Calculated properties

At the r²SCAN+rVV10 level, Fe2GeO4 (Fd-3m) shows a volume per atom of 10.4 Å^3/atom. Measurements on it find a volume of 10.63 Å³/atom (diffraction). According to optB86b-vdW, magnesium aluminum oxide spinel (Fd-3m) has a volume per atom of 9.6 Å^3/atom. Experimentally, it has a volume of 9.45 Å³/atom (diffraction). At the optB88-vdW level, SrCu2O2 (I41/amd) shows a volume per atom of 14.8 Å^3/atom. At the r²SCAN0 level, MoOCl2 (C2/m) shows a volume per atom of 20.7 Å^3/atom. According to B3LYP, C15 Fe2Lu has a volume per atom of 16.7 Å^3/atom. At the optB86b-vdW level, Zn2MoO7Te (P2_1) shows a volume per atom of 14.2 Å^3/atom. In the lab, Zn2MoO7Te (P21) shows a volume of 14.14 Å³/atom (293 K, diffraction). At the r²SCAN0 level, Cu3Mg(OH)6Cl2 (P-3m1) shows a volume per atom of 10.7 Å^3/atom. Measurements on it find a volume of 10.88 Å³/atom (293 K, diffraction). According to PBE0, gadolinium orthoferrite (Pnma) has a volume per atom of 11.5 Å^3/atom. Measurements on GdFeO3 (Pnma) find a volume of 11.50 Å³/atom (diffraction). According to optB88-vdW, Ti2CS (P63/mmc) has a volume per atom of 12.5 Å^3/atom. Measurements on it find a volume of 12.49 Å³/atom (diffraction). According to r2SCAN meta-GGA, C15 Zn2Zr has a volume per atom of 16.6 Å^3/atom. In experiments on it, the volume is 16.86 Å³/atom (diffraction). According to SCAN, pyrite-type ruthenium disulphide has a volume per atom of 14.8 Å^3/atom. In the lab, it shows a volume of 14.72 Å³/atom (diffraction). According to PBE0, L12 Pt3Y (Pm-3m) has a volume per atom of 17.1 Å^3/atom. When Pt3Y (Pm-3m) is measured, the volume is 16.93 Å³/atom (diffraction).